Computed values

According to HSE06, Al2 C2 Mo1 Ta3 (space group P3m1, trigonal) has a calculated band gap of 0.00 eV.
According to SCAN+rVV10, HfPtSi (space group F-43m) (at 5 GPa) has a calculated smallest direct gap of 2.457 eV.
According to HSE06, cubic SnO₂ (space group Pa3̄, cubic) (+0.5% [111] uniaxial strain) has a volume of 11.0 Å³/atom. Experimentally, unstrained SnO2 (P42/mnm) has a volume of 11.97 Å³/atom (diffraction).
At the HSE06+D3 level, stibnite Sb2S3 (space group Pnma) (+2% uniaxial strain along [001], other dimensions held) shows a calculated smallest direct gap of 2.021 eV, an energy relative to the unstrained cell of 1.078 meV/atom and a uniaxial stress, positive in tension of 0.704 GPa. As measured, unstrained Sb2S3 (Pnma) has a smallest direct gap of 1.72 eV (single crystal, direct, optical absorption).